| compound | space group | system | functional | remark | volume [Å³ per atom] | lab value |
|---|---|---|---|---|---|---|
| Be2SnGeP2As2 | C2 | - | PBEsol | - | 20 | - |
| BaYPd2Al4 | Amm2 | - | PET-OMAD-S (machine-learned potential) | - | 21 | - |
| Hf2TiV3In2C2 | Fmmm | - | PBEsol | - | 15 | - |
| ReWCr10 | C2/m | - | r2SCAN | doubtful | 13 | - |
| B3P2Sb | Imm2 | uniaxial strain ε = +2.4% along [100] | PBEsol | - | 14 | - |
| molybdenum diarsenide | Fd-3m | - | rev-vdW-DF2 | - | 54 | MoAs2 (C2): volume = 16.77 Å³/atom (diffraction) |
| Nb3Mo2Rh | P4/mmm | - | rev-vdW-DF2 | - | 16 | - |
| VIr2Ni2 | C2/m | - | HSE06 | - | 12 | - |
| MgYCuAs2 | Cm | - | r2SCAN | - | 21 | - |
| Ca2MgN2 | C2/m | (001) in-plane biaxial strain of +0.5% | LDA | - | 17 | - |
| SrCu2 | Fd-3m | - | optPBE-vdW | - | 20 | - |
| InGa4P2As3 | R3m | at 4 GPa | GFN1-xTB (tight binding) | - | 22 | - |
| wolfram | Im-3m | uniaxial strain ε = +0.5% along [111] | GFN1-xTB (tight binding) | - | 17 | unstrained W (Im-3m): volume = 15.85 Å³/atom (298 K, diffraction) |
| Pt5InGe | P4/mmm | - | PET-MAD-S 1.6 (machine-learned potential) | - | 16 | - |
| SnPbSi4C2Ge4 | Cm | - | PBEsol | doubtful: it relaxed to a cell whose proportions differ from the given one's by over 8% | 20 | - |
| PbGe8Si3 | P3m1 | - | GFN1-xTB (tight binding) | - | 25 | - |
| CsAcSe2 | P6_3/mmc | - | SevenNet-l3i5+D3(BJ) (machine-learned potential) | - | 37 | - |
| GdCuOSe | P4/nmm | uniaxial strain ε = +2.25% along [100] | PBEsol | - | 16 | - |
| carborundum | Imm2 | (010) in-plane biaxial strain of +0.75% | CHGNet 0.3.0 (machine-learned potential) | - | 11 | unstrained SiC (R3m): volume = 10.35 Å³/atom (diffraction) |
| lead(II) titanate | P2_1/m | - | PBEsol | - | 15 | PbTiO3 (P4mm): volume = 12.62 Å³/atom (298 K, diffraction) |
| Fr3HCl2 | P-3m1 | - | r2SCAN | - | 42 | - |
| WP2 | Cmc21 | +2% biaxial strain in the (100) plane | HSE06 | - | 15 | unstrained WP2 (Cmc21): volume = 14.64 Å³/atom (diffraction) |
| CuAlGaO4 | Imma | - | r²SCAN+D3(BJ)-ATM | doubtful: the cells may differ in a second way, such as a distortion that only some of them made, so their differences needn't come from the stated change | 10 | - |
| Ca2LaAlN | P4/mmm | - | HSE06 | - | 25 | - |
| CdAsP | I2_12_12_1 | - | PBEsol | - | 23 | - |
| SnHg2TeSSe | P2_1 | under 1 GPa | PBEsol | - | 28 | - |
| zinc telluride | P6_422 | (11-20) in-plane biaxial strain of -2.4% | PBEsol | - | 24 | unstrained ZnTe (F-43m): volume = 28.08 Å³/atom (diffraction) |
| KNa2H2F | Amm2 | - | PET-MAD-S 1.6 (machine-learned potential) | - | 16 | - |
| Ta3Pd2 | I4/mmm | +2% biaxial strain in the (001) plane | r²SCAN-L | - | 17 | - |
| Sn3STe3Se2 | P1 | - | LDA | - | 27 | - |
| GdGaAl3 | I4mm | - | LDA+U | - | 19 | - |
| Ca3Mg | P6_3/mmc | - | LDA | - | 33 | - |